| formula | space group | system | observed | method | remark | result |
|---|---|---|---|---|---|---|
| In2Ga3AsSb4 | R3m | - | - | HSE06 | - | theoretical minimum vertical band gap 0.209 eV |
| KSrSb | F-43m, #216 | - | - | DD-RSH-CAM | - | theoretical minimum vertical band gap 2.401 eV |
| Cs6OPo2 | P-3m1, #164 | - | - | DD-PBE0 | - | theoretical minimum vertical band gap 2.776 eV |
| K2SCl6 | Fm-3m | - | - | PBEsol | - | theoretical minimum vertical band gap 2.275 eV |
| anatase HfO2 | I41/amd | -2% uniaxial strain along [001] | unstrained HfO2 (phase not stated): smallest direct gap 5.9 eV | HSE06 | - | theoretical minimum vertical band gap 6.286 eV |
| 3C-SiC | F-43m, #216 | biaxially strained by +0.5% in the (111) plane | unstrained SiC (cubic, F-43m): smallest direct gap 6.0 eV (300 K) | r2SCAN | - | theoretical minimum vertical band gap 5.013 eV |
| K2CdTiO4 | I-4, #82 | - | - | HSE06 | - | theoretical minimum vertical band gap 4.946 eV |
| SnPbSeTe | Pmn21, #31 | - | - | r2SCAN+rVV10 | - | theoretical minimum vertical band gap 0.835 eV |
| chalcopyrite MgSiAs2 | - | +5.4% shear, axes [001] and [100] | unstrained MgSiAs2 (I-42d): optical gap 1.83 eV (at an unstated temperature) | LDA | - | theoretical minimum vertical band gap 0.976 eV |
| Mg2SiGeSb4 | I-4 | - | - | HSE06 | - | theoretical minimum vertical band gap 1.268 eV |
| Pb2HfSnO6 | Imm2 | - | - | PBEsol+U | - | theoretical minimum vertical band gap 1.778 eV |
| AgCuCdSiTe4 | I-4, #82 | biaxially strained by +1% in the (110) plane | - | HSE06 | - | theoretical minimum vertical band gap 1.086 eV; E_strain 1.481 meV/atom; average in-plane normal stress (+ tensile, − compressive) 0.793 GPa |
| InGa6P7 | R3m, #160 | - | - | HISS | - | theoretical minimum vertical band gap 2.370 eV |
| Ca2Sn3O8 | C2/m, #12 | - | - | DD-r2SCANH | - | theoretical minimum vertical band gap 6.061 eV |
| Na2AgTlBr3Cl3 | P1, #1 | - | - | sX-LDA | doubtful: the cell may not be fully relaxed | theoretical minimum vertical band gap 1.607 eV |
| GaAl2P3 | I-4m2 | - | - | MS-B86bl | - | theoretical minimum vertical band gap 2.157 eV |
| BaAgAuF6 | C2 | - | - | HSE06 | - | theoretical minimum vertical band gap 2.731 eV |
| BaGa2H6 | R3m | - | - | RS-DDH+SOC | - | theoretical minimum vertical band gap 4.341 eV |
| Na2GeTeO6 | R-3, #148 | - | - | TASK | - | theoretical minimum vertical band gap 2.088 eV |
| In2Al5Sb7 | I-4m2, #119 | - | - | rMS-RPBEl | - | theoretical minimum vertical band gap 1.121 eV |
| GaN | R3m | at 7.5 GPa | GaN (P63mc) at ambient pressure: band gap 3.3 eV (0 K, direct) | CAM-B3LYP | - | theoretical minimum vertical band gap 6.445 eV |
| LaNbS4 | C2/c, #15 | - | - | HSE06 | - | theoretical minimum vertical band gap 1.052 eV |
| A-type Y2O3 | - | - | Y2O3 (cubic, Ia-3): band gap 5.6 eV | BEEF-vdW | - | theoretical minimum vertical band gap 4.544 eV |
| RbKZn2As2 | P-3m1, #164 | at the lattice parameters of RbKZn2P2 | - | M06-SX | - | theoretical minimum vertical band gap 1.134 eV |